PtNiSi2 (space group Pmc21), (010) surface, 5.9 Å film by optB88-vdW (remark: doubtful: it includes the strain energy of another functional's geometry) -> surface energy 2.2 J/m2
2H-CuAlO2 (space group P63/mmc), neutral Al-on-Cu antisite, 32-atom cell, from the pure elements by PBEsol+D3(BJ) (remark: doubtful: it includes the strain energy of another functional's geometry) -> formation energy -0.7 eV
TaMoS₄ (space group Pmmn), 2D sheet, 1L by r2SCAN+rVV10 -> cleavage energy 0.4 J/m2
LaLuO3 (space group P3m1), Sc substituting for Lu, 1 in 6 by hybrid DFT (HSE06) -> theoretical widest gap near the Fermi level 5.462 eV, theoretical gap between filled and empty levels 5.462 eV [lab value: LaLuO3 (Pnma): optical gap = 5.6 eV (at an unstated temperature, on a single crystal)]
ScGaO₃(112̄0) slab (space group R3c), 10.3 Å thin film by DFT (r2SCAN) -> ionization potential 7.2 eV
NiRhAs₂Se₆ (space group C2) by r2SCAN+rVV10 (remark: doubtful: it includes the strain energy of another functional's geometry) -> energy of mixing from NiAsSe3 and RhAsSe3 in the C2/m structure 14.80 meV/atom
PtNiGeSi(110) slab (space group Pmm2), 4.7 Å thin film by DFT (PBEsol) -> mean distance to the nearest neighbour 2.335 Å, distance between the film's outermost nuclei 2.608 Å, shortest distance between two atoms 2.254 Å
Hf₂ZrS₆ (space group R3̄), 2D sheet, 1L by DFT (PBE) -> electron affinity 5.2 eV
elemental iron(111) slab (space group Fm3̄m), 15.7 Å thin film by EAM (force field) -> surface energy 2.2 J/m2 [lab value: Fe (bcc, Im-3m): mean surface energy = 2.1 J/m²]
dirubidium trisulfide(100) slab (space group Cmc2₁), 3.7 Å thin film by DFT (PBEsol) -> theoretical band gap 1.7 eV
FeNi₂ (space group Pmmm) by EAM (force field) -> volume 10 Å³/atom
Zr2VC3 (space group Immm) by DFT (r2SCAN) (remark: doubtful: it includes the strain energy of another functional's geometry) -> formation energy -0.8 eV/atom
YHg (space group Pm3̄m), neutral Y vacancy, Y-rich environment, 32 atoms per supercell by DFT (PBEsol) -> formation energy 1.8 eV
TiNbGe4 (space group Amm2), (010) surface, 3.7 Å film by DFT (PBE) -> mean distance to the nearest neighbour 2.620 Å, distance between the film's outermost nuclei 3.579 Å, shortest distance between two atoms 2.548 Å
In5AlAs4P2 (space group Pmm2), Sn substituting for In (site 2 of 3), 1 in 10 by DFT (PBEsol) -> theoretical gap between filled and empty levels 0.000 eV
MoSiC₂ (space group P4̄m2), Nb dopant on a Mo site, substituted fraction x = 1/8 by DFT (PBEsol) -> substitution energy -0.7 eV
In3Al2BN6 (space group P31m) by DFT (PBE) -> transverse speed of sound in a polycrystal 3.620 km/s, elastic Debye temperature 521.5 K
Ni2GeSi (space group Pmn21), (100) surface, 10.1 Å film by DFT (PBEsol) -> work function 4.8 eV
SnGe (space group F-43m), (110) surface, 11.0 Å film, hydrogen-capped by DFT (PBEsol) -> ionization potential 4.4 eV
BiSb₃Se₃Te₃ (space group Cm), neutral Sb antisite on the Se site (next to 3 Bi and 3 Sb), calculated in a cell of 30 atoms by PBE+D3(BJ) -> theoretical gap between filled and empty levels 0.000 eV
Rb2LiInCl6 (space group R-3m) by vdW-DF -> formation energy -2.0 eV/atom
PtSe (space group P42/mmc), Sb substituting for Se, 1 in 16 by DFT (r2SCAN) -> substitution energy 1.2 eV
ordered Ge₀.₇₅Si₀.₂₅(112̄0) slab (space group R3m), 9.8-Å-thick slab passivated with hydrogen by DFT-LDA -> electron affinity 3.7 eV
Co₂Au₂In₃Al₃ (space group Pm) by DFT (PBE) -> density of states within about 0.4 eV of the Fermi level 0.360 states/eV per atom
moncheite (platinum ditelluride), neutral Pt vacancy, Te-rich environment, 27 atoms per supercell by PET-OMat-S (machine-learned potential) -> formation energy 0.8 eV
In₂GaAlAs₄ (space group R3m), Hg dopant on a Ga site, substituted fraction x = 1/4 by DFT (r2SCAN) (remark: doubtful: it includes the strain energy of another functional's geometry) -> substitution energy 1.6 eV
hexagonal close-packed aluminium, neutral O in an interstitial position, calculated in a cell of 36 atoms by DFT (PBEsol) -> density of states within about 0.4 eV of the Fermi level 0.402 states/eV per atom
niobium monophosphide(110) slab (space group I4₁md), 10.6 Å thin film by revPBE (remark: doubtful: it includes the strain energy of another functional's geometry) -> surface energy 2.0 J/m2
MoVTe₄ (space group P6̄m2), Sb dopant on a Te site (next to 3 Mo), 25% Sb substitution by DFT (PBE) -> density of states within about 0.4 eV of the Fermi level 0.699 states/eV per atom, spin polarisation near the Fermi level -10.07 %, net spin moment of the cell 0.763 μB, largest spin moment on one atom 0.775 μB
InGaPAs (space group I2₁2₁2₁), Si dopant on an As site, substituted fraction x = 1/8 by DFT (PBE) -> substitution energy 1.5 eV
NbWSe₃Te (space group P3m1), Ti dopant on a Nb site, substituted fraction x = 1/4 by PBE+D3(BJ) -> substitution energy -0.4 eV
La₅YO₉ (space group P3m1), neutral La vacancy (site 4 of 5), calculated in a cell of 45 atoms by DFT (PBE) (remark: doubtful: the moment doesn't fit the electron count, so bands are partly filled on this k-mesh) -> net spin moment of the cell 0.753 μB, largest spin moment on one atom 0.148 μB